## Al2Ni in Fm-3m, #225
DFT (LDA) results
remark: doubtful: it includes the strain energy of another functional's geometry
formation energy: -0.48 eV per atom

## NaTe in P63/mmc, #194
DFT-r2SCAN results
formation energy: -0.85 eV per atom
experiment: NaTe (phase not stated): formation enthalpy -173.3 kJ/mol

## ilmenite-type MgGeO3 in R-3, #148
TM results
formation energy: -2.29 eV per atom
experiment: MgGeO3 (phase not stated): formation enthalpy -1208.3 kJ/mol, or -2.5046 eV/atom (298 K)

## TlKI2 in R3m, #160
AM05 results
directional harmonic mean hole mass ⟨1/m_h*⟩⁻¹: 1.284 m0

## Zr2TiMgC in P4/mmm, #123
DFT-r2SCAN results
crystal density: 4.915 g/cm3
average nearest-neighbor distance: 2.400 Å
lattice parameter a: 4.594 Å
lattice constant c: 4.269 Å
mean distance between the titanium site and the 2 closest atoms: 2.135 Å

## GaAgSe2 in P-4m2, #115, [110] axis strained uniaxially by +0.8%
DFT-r2SCAN results
remark: without LO-TO splitting
ω_max(Γ): 268 cm⁻¹
experiment: unstrained GaAgSe2 (I-42d): highest zone-centre phonon 254.8 cm⁻¹ (Raman scattering)

## Al4AsSb3 in Pmm2
PET-OMat-S (machine-learned potential) results
remark: without LO-TO splitting
ω_max(Γ): 340 cm⁻¹

## LiYS2 in R-3m
LDA+SOC results
theoretical smallest valence-to-conduction band gap at the same k-point: 2.753 eV

## InZnY2 in P4/mmm, #123, [001] axis strained uniaxially by +1.2%
LAK results
N(E) within ~0.2 eV of E_F: 0.618 states/eV per atom
average band velocity magnitude at E_F: 4.006 10⁵ m/s
E_strained − E_unstrained: 0.460 meV/atom
uniaxial stress (+ tensile, − compressive): 0.668 GPa

## HfPd2Ag in I4/mmm
HISS results
theoretical band gap E_g: 0.00 eV

## AlB2PAs2 in Imm2, #44
DFT-PBEsol results
mean atomic volume: 15.7 Å³ per atom

## HgZn3Ba4As4 in P1, #1, in the Ca4Zn3HgAs4 lattice
DFT-PBEsol results
theoretical smallest valence-to-conduction band gap at the same k-point: 0.378 eV

## Ti4AuSiC2 in P-6m2
DFT-PBEsol results
remark: without LO-TO splitting
ω_max(Γ): 643 cm⁻¹

## ZrPbO3 in R-3, #148
DFT-r2SCAN results
remark: doubtful
lattice thermal conductivity parallel to c (300 K): 1.101 W/(m·K)
experiment: ZrPbO3 (Pbam): thermal conductivity 0.0136 W/(cm K) (ceramic, 345.2 K, 74.5% dense, measured in vacuum)

## RhCa2 in I4/mcm, #140
DFT-PBEsol results
N(E) within ~0.2 eV of E_F: 0.579 states/eV per atom
shear modulus (VRH average): 22.48 GPa
VRH-averaged elastic modulus E: 58.39 GPa
C11: 83.02 GPa
C12: 39.80 GPa
C13: 25.90 GPa

## Zn2CdMgTe4 in R3m, #160
DFT-PBEsol results
formation energy: -0.48 eV per atom

## HgCd3Sb4As2P2 in Cm, #8
SOGGA results
N(E) within ~0.4 eV of E_F: 0.370 states/eV per atom
mixing enthalpy with respect to R3m Cd3HgSb4As4 and R3m Cd3HgSb4P4: 4.024 meV/atom

## FeMnO2 in P4/mmm, #123
N12-SX results
theoretical band gap E_g: 0.00 eV

## InAl3P3Bi in P3m1, #156, under 1.5 GPa
PET-MAD-S 1.6 (machine-learned potential) results
mean atomic volume: 23.9 Å³ per atom

## Cd2GeSe4 in I-4, #82
DFT-HSE06 results
theoretical smallest valence-to-conduction band gap at the same k-point: 1.927 eV

## stannite Cu2CdSnS4 in I-42m, -1.2% uniaxial strain along [001]
PET-OMAD-S (machine-learned potential) results
E_strained − E_unstrained: 0.357 meV/atom
uniaxial stress (+ tensile, − compressive): -0.451 GPa

## CrC in Fm-3m, -1.6% biaxial strain in the (110) plane
PET-OMat-S (machine-learned potential) results
E_strained − E_unstrained: 7.730 meV/atom
mean in-plane stress σ_∥ (positive = tensile): -9.357 GPa

## Cd4HgSe4Te in Imm2, #44
LAK results
remark: doubtful: it includes the strain energy of another functional's geometry
formation energy: -0.62 eV per atom

## Al3BP3As in Pmm2, -1.5% biaxial strain in the (001) plane
DFT-PBEsol results
lowest ω_opt(Γ) (< 0 if imaginary): 79.42 cm⁻¹